When a freestanding sheet of Sb2S3 (uniaxially strained in-plane by +2%, normal to a shortest lattice vector) is calculated with PBEsol, the average electron effective mass is 0.21 m₀.
We ran r²SCAN on wolframite NiWO4 (biaxially strained by -1.5% in the (001) plane) and found that its average electron effective mass is 0.94 m₀.
When NiCoPt6 (P4mm) is calculated with PBEsol (remark: not the ground state), the E_form is -0.06 eV/atom.
We ran RPBE on Sc2Ag5Al (R-3m) (-3% uniaxial strain along [11-20]) and found that its DOS within ~0.2 eV of EF is 0.609 states/eV per atom.
When B3PAsSb (P3m1) is calculated with PET-MAD-S 1.6 (machine-learned potential), the frequency of the lowest Γ-point optical mode (negative values denote imaginary frequencies) is 104.0 cm^-1.
We ran MACE-MPA-0+D3(BJ) (machine-learned potential) on Na2GeS3 (Cmc21) and found that its E_form is -0.93 eV/atom.
When WSe3 (P21/c) is calculated with WC (remark: doubtful: it includes the strain energy of another functional's geometry), the E_form is -0.08 eV/atom.
When K2CuBiBr6 (Fm-3m) (pressure: 2 GPa) is calculated with PBE, the harmonic mean of the directional hole effective masses is 0.362 m₀.
When ZnSiN2 (R3m) is calculated with optB88-vdW, the calculated energy band gap is 0.76 eV.
We ran PET-MAD-S 1.6 (machine-learned potential) on Cs2WF4Cl2 (P4/mmm) (remark: doubtful: it relaxed to a cell whose proportions differ from the given one's by over 8%) and found that its E_form is -1.99 eV/atom.
We ran PBE on Sn5ZnP2BiAs (Amm2) and found that its mean atomic volume is 28.6 Å³ per atom.
We ran LDA on Mn4SeTe3 (P4mm) (remark: not the ground state) and found that its calculated energy band gap is 0.00 eV.
We ran PBEsol on Cu3TeS3Cl (R3m) (biaxially strained by +1% in the (0001) plane) and found that its frequency of the lowest Γ-point optical mode (negative values denote imaginary frequencies) is 55.35 cm^-1.
When Ca3NAs (Pm-3m) (in the Ca3NP lattice) is calculated with PBE+D3, the frequency of the lowest Γ-point optical mode (negative values denote imaginary frequencies) is 97.29 cm^-1.
We ran PBE on Ti3Nb3Al2C4 (P3m1) and found that its DOS within ~0.4 eV of EF is 0.321 states/eV per atom.
When CsO (Immm) (+2% uniaxial strain along [001]) is calculated with GLLB-SC, the average electron effective mass is 0.76 m₀.
When Sn2CdZnO4 (P4/mmm) is calculated with PBEsol, the DOS within ~0.2 eV of EF is 0.177 states/eV per atom, the modulus of rigidity (Hill average) is 34.87 GPa, the isotropic Young's modulus in the Voigt–Reuss–Hill (VRH) scheme is 95.71 GPa, the elastic tensor component C11 is 181.1 GPa, the elastic tensor component C12 is 94.45 GPa and the elastic tensor component C13 is 96.13 GPa.
We ran r²SCAN on Sn3C2Ge (P3m1) (pressure: 12 GPa) and found that its DOS within ~0.4 eV of EF is 0.157 states/eV per atom.
We ran PBE on Ru2NbN3 (P-3m1) (remark: doubtful) and found that its DOS within ~0.2 eV of EF is 0.312 states/eV per atom.
When hexagonal BaVSe3 (biaxially strained by +2% in the (0001) plane) is calculated with PBE (remark: doubtful: the k-mesh, or the interpolation on it, may be too coarse), the largest atomic spin magnetic moment is 0.988 μ_B.
When Mg3SeTe2 (C2/m) is calculated with r²SCAN, the harmonic mean of the directional hole effective masses is 0.362 m₀.
When chalcopyrite AgGaTe2 is calculated with PBEsol, the a-axis lattice constant is 6.271 Å, the unit cell dimension c is 12.14 Å, the density is 6.024 g cm⁻³ and the mean nearest-neighbour distance is 2.662 Å. When it is measured, a = 6.288, c = 11.94 Å (diffraction) and the density is 6.05 g/cm³ (chalcopyrite, X-ray).
When ZrFe4Al8 (I4/mmm) is calculated with PBE, the a-axis lattice constant is 8.587 Å and the unit cell dimension c is 4.980 Å. As measured, ZrFe4Al8 (I4/mmm) has a = 8.631, c = 5.015 Å.
We ran r²SCAN on Ti3VAl2C2 (P3m1) (biaxially strained by -1% in the (0001) plane) and found that its mean atomic volume is 13.1 Å³ per atom.
When Al2GaNP2 (P3m1) (pressure: 3 GPa) is calculated with PBE (remark: without LO-TO splitting), the highest optical phonon frequency at Γ is 685 cm^-1.
We ran MACE-MPA-0 (machine-learned potential) on Zr2Ti3N5 (R-3m) (biaxially strained by -1.5% in the (0001) plane) and found that its E_strain is 6.385 meV/atom and its average in-plane stress (tensile positive) is -6.509 GPa.
When Ga2AlN3 (Immm) is calculated with AM05, the calculated lowest direct bandgap is 1.334 eV. In experiments on Ga2AlN3 (alloy, P63mc), the band gap is 4.09 eV (film, photoluminescence peak).
We ran PBE on Zn4SbAs (P4mm) and found that its mean atomic volume is 19.7 Å³ per atom.
We ran PBE on Ta3Nb2VN6 (P-6) (+0.5% strain applied along the [0001] axis) and found that its calculated energy band gap is 0.00 eV.
We ran LAK on MnSb (Cmcm) and found that its net magnetization is 0.00 μ_B/atom. In experiments on MnSb (NiAs type, P63/mmc), the saturation moment per atom is 1.75 μB (extrapolated to 0 K).
We ran PBEsol on BiRuO3 (R3c) (biaxially strained by +2% in the (11-20) plane) and found that its mean atomic volume is 12.0 Å³ per atom.
We ran r²SCAN on AuInTeSe (R3m) and found that its mean atomic volume is 24.5 Å³ per atom.